First-principles data

PBEsol run on monoclinic ZrTaWSi6 (zirconium tantalum tungsten silicide) in P2, -1.5% uniaxial strain along [010] finished: DOS within ~0.2 eV of EF = 0.305 states/eV per atom, strain energy Es = 4.650 meV/atom, σ_uniaxial (tensile > 0) = -6.923 GPa
LDA run on trigonal Ti2AlN3 (titanium aluminum nitride) in P-3m1, at 8 GPa finished: DOS within ~0.2 eV of EF = 0.247 states/eV per atom
PBEsol run on tetragonal MnFeCo6 intermetallic in P4/mmm, -0.8% biaxial strain in the (110) plane (remark: doubtful) finished: DOS within ~0.2 eV of EF = 1.265 states/eV per atom, spin polarization near the Fermi level = -39.08 %, maximum local spin moment = 2.478 Bohr magnetons, strain energy Es = 2.058 meV/atom, average in-plane stress (σxx + σyy)/2 (tensile > 0) = -3.821 GPa
WC run on FeCoPtNi in Pmmm finished: DOS within ~0.2 eV of EF = 0.703 states/eV per atom, spin polarization near the Fermi level = -37.36 %, maximum local spin moment = 2.875 Bohr magnetons
LDA run on tetragonal Sr2TiZrS6 (strontium titanium zirconium sulfide) in P4/mmm finished: DOS within ~0.2 eV of EF = 0.176 states/eV per atom
r2SCAN+rVV10 run on orthorhombic Ti2Nb3Mo3 intermetallic in Pmm2, +2.4% biaxial strain in the (010) plane finished: DOS within ~0.2 eV of EF = 1.240 states/eV per atom
TPSS run on tetragonal ditungsten nitride in I4_1/amd finished: DOS within ~0.2 eV of EF = 0.556 states/eV per atom
PBE run on CoSnH3 in Cmcm finished: DOS within ~0.2 eV of EF = 0.400 states/eV per atom
r2SCAN run on rhombohedral AlAg intermetallic in R-3m finished: DOS within ~0.2 eV of EF = 0.302 states/eV per atom, avg. Fermi velocity vF = 10.21 10⁵ m/s
RPBE run on monoclinic Nb7V intermetallic in P2/m finished: DOS within ~0.2 eV of EF = 1.480 states/eV per atom
optB88-vdW run on monoclinic Ta2NbMoC4 (tantalum niobium molybdenum carbide) in Cm finished: DOS within ~0.2 eV of EF = 0.298 states/eV per atom
PBE run on monoclinic Ti2WPtSi4 (titanium tungsten platinum silicide) in Pm finished: DOS within ~0.2 eV of EF = 0.431 states/eV per atom
WC run on rhombohedral Li4CoZnIn2 intermetallic in R3m, +1.6% biaxial strain in the (10-10) plane, other dimensions held finished: DOS within ~0.2 eV of EF = 0.475 states/eV per atom, strain energy Es = 3.745 meV/atom, average in-plane stress (σxx + σyy)/2 (tensile > 0) = 2.199 GPa
PBE run on tetragonal Ti2AgCu intermetallic in P4mm finished: DOS within ~0.2 eV of EF = 0.603 states/eV per atom, avg. Fermi velocity vF = 3.755 10⁵ m/s
PBEsol run on delta-niobium(III) nitride finished: DOS within ~0.2 eV of EF = 0.467 states/eV per atom, avg. Fermi velocity vF = 8.352 10⁵ m/s, Voigt–Reuss–Hill shear modulus = 136.2 GPa, polycrystalline Young's modulus (Hill) = 359.7 GPa, energy relative to the WC-type phase = 198.2 meV/atom, isotropic Poisson ratio (VRH) = 0.321 [expt.: shear modulus 165 GPa (Voigt average of elastic constants measured by neutron scattering), Young's modulus 400 GPa (sound velocity), Poisson's ratio 0.26 (sound velocity)]
revPBE run on CoSi in Fm-3m finished: DOS within ~0.2 eV of EF = 0.767 states/eV per atom, avg. Fermi velocity vF = 4.238 10⁵ m/s, relative total energy (P213 phase taken as zero) = 696.8 meV/atom
PBEsol run on orthorhombic CoAgSi2 (cobalt silver silicide) in Pmn2_1 finished: DOS within ~0.2 eV of EF = 0.396 states/eV per atom
LDA run on tetragonal ThSbTe in P4/nmm finished: DOS within ~0.2 eV of EF = 0.473 states/eV per atom
optB88-vdW run on hexagonal ruthenium tribromide in P6_3/mcm, +2.4% biaxial strain in the (0001) plane, other dimensions held finished: DOS within ~0.2 eV of EF = 0.758 states/eV per atom
LDA run on WReTe4 in Cm finished: DOS within ~0.2 eV of EF = 0.370 states/eV per atom
PW91 run on monoclinic PdNi3Sn4 intermetallic in Pm finished: DOS within ~0.2 eV of EF = 0.291 states/eV per atom
PBEsol run on CsNdTe2 in R-3m (remark: not the ground state) finished: DOS within ~0.2 eV of EF = 1.691 states/eV per atom, avg. Fermi velocity vF = 0.525 10⁵ m/s, spin polarization near the Fermi level = 99.77 %, maximum local spin moment = 2.988 Bohr magnetons
LDA run on monoclinic CoPd2NiGe4 (cobalt palladium nickel germanide) in Pm, at 9 GPa finished: DOS within ~0.2 eV of EF = 0.291 states/eV per atom
PBEsol run on rhombohedral InBSb2 in R3m, at 2 GPa (remark: doubtful) finished: DOS within ~0.2 eV of EF = 0.430 states/eV per atom